DFT results

tetragonal MnAg3S4 (I-42m) by HSE06 => calculated band gap 0.00 eV
Sr2CuGe2, (010) film, thickness t ≈ 9 Å (ordered-cell indices), La substitution at the outermost Sr sites by HSE06 => calculated band gap 0.00 eV
orthorhombic TaW5Mo (Fmm2), (100) facet, 7.9 Å thick film by HISS => calculated band gap 0.00 eV
rhombohedral Ir3Pt (R-3m), (11-20) facet, 4.1 Å thick film by HSE06 => calculated band gap 0.00 eV
tetragonal BaAu2 (I4_1/amd) by N12 => calculated band gap 0.00 eV
MgZnO2 (Pmma), (100) surface, 6.4 Å film by HSE06 => calculated band gap 3.81 eV [experiment: MgZnO2 (alloy, P63mc): band gap = 4.5 eV (film)]
monoclinic ZnGePAs (Cc), (010) facet, 3.9 Å thick film by r2SCAN+D3(BJ) => calculated band gap 1.32 eV
Rh3Sn4, (100) film, about 12 Å thick, with Ni for the outermost Rh by HSE06 => calculated band gap 0.00 eV
tetragonal Ag2CuSnTe4 (I-42m), (100) facet, 9.2 Å thick film by HISS => calculated band gap 0.00 eV
InGaS2 (C2/c), (100) surface, 11.7 Å film by HISS => calculated band gap 0.43 eV
YAuBi2, (101) film, film thickness ca. 8 Å, Miller indices {112} referred to the underlying tetragonal lattice by HSE06 => calculated band gap 0.00 eV
monoclinic VWRh4 (P2/m) by r2SCAN => calculated band gap 0.00 eV
monoclinic ordered Mg0.5Zn0.5SiO3 (C2/c), (001) facet, 9.9 Å thick film by r2SCAN+rVV10 => calculated band gap 2.97 eV
ZnCd5B2P2O14 (P1) by HSE06 => calculated band gap 4.10 eV
hexagonal ScZr8 (P6/mmm), (10-10) facet, 14.9 Å thick film by r2SCAN+SOC => calculated band gap 0.00 eV
MgScAu2 (P63/mmc) by HSEsol => calculated band gap 0.00 eV
orthorhombic La3Pt3P2 (Cmcm), (010) facet, 11.0 Å thick film by HSE06 => calculated band gap 0.00 eV
cubic BaPdIn (P2_13), (110) facet, 10.1 Å thick film by HSE06 => calculated band gap 0.00 eV
BaCa3Pd, (10-10) film, approximately 14 Å thick, indexed in the unit cell of the ordered structure by r2SCAN => calculated band gap 0.00 eV
Rb2IBrF2 (Cmcm) by PBEsol => calculated band gap 1.87 eV
Mg3RhCu2In3, (10-10) film, thickness t ≈ 13 Å (ordered-cell indices), Ga substitution at the outermost In sites by HSE06 => calculated band gap 0.00 eV
Y2Mn3NiSi4 (P-4m2) by r2SCAN => calculated band gap 0.00 eV
orthorhombic U2TlSe6 (Immm), (100) facet, 5.9 Å thick film by PBEsol => calculated band gap 0.00 eV
rhombohedral HfTe2 (R-3m), sheet, 1-layer slab by HSE06+D3(BJ) (remark: doubtful) => calculated band gap 0.21 eV
trigonal Te (P3_121) by PBEsol => calculated band gap 0.00 eV [experiment: band gap = 0.33 eV (298 K)]
tetragonal WRu2Zn (P4/mmm), (110) facet, 8.6 Å thick film by HISS => calculated band gap 0.00 eV
orthorhombic Mo2WPt6CuNi2 (Cmmm) by HSE06 => calculated band gap 0.00 eV
monoclinic In4Al2P3As3 (Cm) by HSE06 => calculated band gap 1.32 eV
monoclinic Pt8AgPd3Ge4 (Cm) by HISS+SOC => calculated band gap 0.00 eV
tetragonal LaRuAsO (P4/nmm), (100) facet, 8.2 Å thick film by PBEsol => calculated band gap 0.00 eV
Mg3RhAg2 (P-3m1), (10-10) surface, 11.8 Å film by HISS => calculated band gap 0.00 eV
Cu2CdGeS3Te (Cm), (010) surface, 4.0 Å film by HISS+SOC => calculated band gap 2.68 eV